First-principles data

Within PET-OMat-S (machine-learned potential), Ge6SSe4Te (space group Cm) (at 4.5 GPa) is found to have a mean atomic volume of 21.9 Å3/atom. rhombohedral BaMgC2N4 (space group R-3m) was studied in PET-OMat-S (machine-learned potential), where its mean atomic volume equals 15.9 Å3/atom. Within MACE-MPA-0 (machine-learned potential), monoclinic Si4AsN3O2 (space group Cc) (P1 atomic arrangement with 31% mixed pairs) is found to have a mean atomic volume of 13.9 Å3/atom. FePdNi6 (space group P4/mmm) was studied in PET-OMat-S (machine-learned potential), where its mean atomic volume equals 11.5 Å3/atom. Within DFT (LDA), hexagonal PtMo2Se4Te2 (space group P-6m2) is found to have a mean atomic volume of 21.8 Å3/atom. Within MACE-MPA-0+D3(BJ) (machine-learned potential), monoclinic ordered CuBS0.5Se1.5 (space group Pc) is found to have a mean atomic volume of 16.2 Å3/atom. monoclinic Pd5Al2 (space group C2/c) was studied in DFT-PBEsol, where its mean atomic volume equals 14.3 Å3/atom. monoclinic C6H4S4 (space group P21/c) was studied in rVV10, where its mean atomic volume equals 13.6 Å3/atom. Experimentally, it has a volume of 13.96 Å³/atom (150 K, diffraction). Within r²SCAN+D3(BJ), hexagonal ScI3 (space group P63/m) (initial structure: P63) is found to have a mean atomic volume of 41.8 Å3/atom. Li6Sr4TaNbN8 (space group C2) was studied in PET-MAD-S 1.6 (machine-learned potential), where its mean atomic volume equals 14.2 Å3/atom. Within DFT-PBEsol, rhombohedral CaMgAg3AuIn2 (space group R3m) (R3m atomic arrangement with 50% mixed pairs) is found to have a mean atomic volume of 19.7 Å3/atom. Within PET-OMat-S (machine-learned potential), orthorhombic YLu2Sc3Pd6 (space group Immm) (under uniaxial strain of +1% in the [001] direction) is found to have a mean atomic volume of 19.6 Å3/atom. monoclinic ordered Fr2MgSe1.5S0.5 (space group Cm) was studied in DFT-PBEsol, where its mean atomic volume equals 36.6 Å3/atom. trigonal BaFeSbO6 (space group P312) was studied in DFT-r2SCAN, where its mean atomic volume equals 14.6 Å3/atom. Within DFT-PBEsol, monoclinic Ta2WMo6 (space group C2/m) is found to have a mean atomic volume of 15.8 Å3/atom. Within DFT-r2SCAN, tetragonal BaYbFe4O7 (space group I-4) is found to have a mean atomic volume of 13.5 Å3/atom.